NaZnHBr2 (space group Pmmm) by PBEsol+D3(BJ) → directionally averaged hole effective mass (harmonic mean) 0.762 m_0
w-AlN, with the lattice vectors of GaN by PET-MAD-S 1.6 (machine-learned potential) → G_H 120.5 GPa, Hill Young's modulus E_H 282.5 GPa, elastic stiffness constant C11 323.8 GPa, elastic stiffness constant C12 71.34 GPa, elastic stiffness constant C13 48.46 GPa, elastic stiffness constant C33 310.0 GPa; vs measured: unstrained AlN (P63mc): shear modulus 137 GPa (ceramic, 298 K, hot-pressed), Young's modulus 340 GPa, C11 410 GPa, C12 149 GPa, C13 98.9 GPa (single crystal, ultrasonic pulse-echo); unstrained AlN (hexagonal, P63mc): C33 395 GPa (single crystal, 298 K)
Ge2SnC3 (space group P3m1) by PBEsol0 → calculated lowest direct bandgap 2.341 eV
cubic CoSe2 by PBEsol → cell volume per atom 15.6 A^3/atom; vs measured: volume 16.76 Å³/atom (diffraction)
CuAu-ordered InGaP2 (space group P-4m2) by PBEsol → cell volume per atom 22.7 A^3/atom
Sc2TaBiN4 (space group P-6m2), -3% uniaxial strain parallel to [1-100] by PBE → DOS near E_F (about ±0.2 eV) 0.276 states/eV per atom, strain energy E_s 11.52 meV/atom, uniaxial normal stress (compression negative) -10.11 GPa
LuScAuGa (space group F-43m) by LDA (VWN) → DOS near E_F (about ±0.2 eV) 0.700 states/eV per atom, Fermi-surface average of v_F 3.702 10⁵ m/s
Al2O3 (space group R3m), +1.2% uniaxial strain parallel to [0001] by PBEsol → lowest optical phonon frequency at Γ (imaginary shown as negative) 224.1 cm-1
SrSc2SnO6 (space group R32) by PBEsol → electron band mass 0.40 m_0
GeSiCSn (space group Cm), +0.75% equibiaxial strain in (001) by r2SCAN → a-axis lattice constant 13.59 Å, length of lattice vector b 3.147 Å, c-axis lattice parameter 7.143 Å, mass density 5.188 g/cm^3, average nearest-neighbour interatomic distance 2.091 Å, shortest C nearest-neighbour distance 1.803 Å
Pb3HfZr2O9 (space group P3m1) by PBEsol (remark: without LO-TO splitting) → highest optical phonon frequency at Γ 783 cm-1
SnGeO2 (space group P4/nmm), -0.75% equibiaxial strain in (001) by rev-vdW-DF2 → strain energy E_s 1.320 meV/atom, mean in-plane stress (negative in compression) -1.526 GPa